Simulation summary

Ga5TiO4 in C2/m by DFT-r2SCAN → average volume per atom 14.5 Å3/atom
Th3Os2Ga2 in Immm by DFT-r2SCAN → average volume per atom 22.9 Å3/atom
titanium nitride (Ti₆N) in P3̄1c, double counting: fixed, bands: r2scan, kelvin: 600 by r2SCAN+DMFT at 600 K with a fixed double counting, paramagnetic → paramagnetic DMFT band gap 0.0 eV, m*/m_band (DMFT) 1.16, DMFT Sommerfeld coefficient per mole of formula units 14.1 mJ/(mol K²), largest PM-state long-lived site magnetic moment along one axis calculated with DMFT 0.08 μ_B, largest instantaneous local magnetic moment along one axis from DMFT 1.60 μ_B
Zn2Ti2O5 in P21/m by r2SCAN+U → calculated Eg (direct) 1.12 eV
intermetallic TaPtCu in Pnma, (103) facet by DFT-r2SCAN → workfunction 4.68 eV
silver niobium oxide (Ag₂NbO₃) in P3̄ by DFT-r2SCAN → E_f -1.73 eV/atom
spinel Cr₂CdSe₄ in Fd3̄m by r2SCAN+rVV10 → average volume per atom 22.2 Å3/atom; vs measured: volume 22.12 Å³/atom (diffraction)
gallium vanadium oxide (GaVO₃) in C2/c by r2SCAN+U → mass density 5.17 g/cm^3
Co5AlSi2 in P4/mmm by DFT-PBEsol (remark: the magnetic order is undecided) → site magnetic moment (max.) 1.81 μ_B, volume magnetization μ0M 0.42 T, abs(P(EF)) 25 %, energy of the lowest non-ferromagnetic order relative to the ferromagnetic state 1 meV per magnetic atom
Mn₂O₆S in R3m by r2SCAN+U → modulus of elasticity in shear 15 GPa, E-modulus 42 GPa
Li₇AsO₂ in Fd3̄m by DFT-r2SCAN → mass density 2.38 g/cm^3, formation energy with respect to competing phases 137 meV/atom, cohesion energy 3.34 eV/atom
intermetallic NbCrCo₂ in I4/mmm by DFT-r2SCAN → mass density 8.27 g/cm^3, formation energy with respect to competing phases 28 meV/atom, cohesion energy 4.88 eV/atom, D(EF) 0.59 per eV per atom
SrZrSi in P21/m by DFT-r2SCAN → mass density 3.98 g/cm^3, formation energy with respect to competing phases 82 meV/atom, cohesion energy 4.64 eV/atom, D(EF) 0.42 per eV per atom
gallium tungsten nitride (Ga₂WN₄) in R3̄, no spin by DFT-r2SCAN → E_f -0.48 eV/atom
iron selenide (Fe₂Se₃) in P3̄m1 by DFT-r2SCAN → mass density 5.51 g/cm^3, cohesion energy 3.69 eV/atom, D(EF) 0.40 per eV per atom
antiperovskite Ba3SnO in Pm-3m by r2SCAN+rVV10 → B0 43 GPa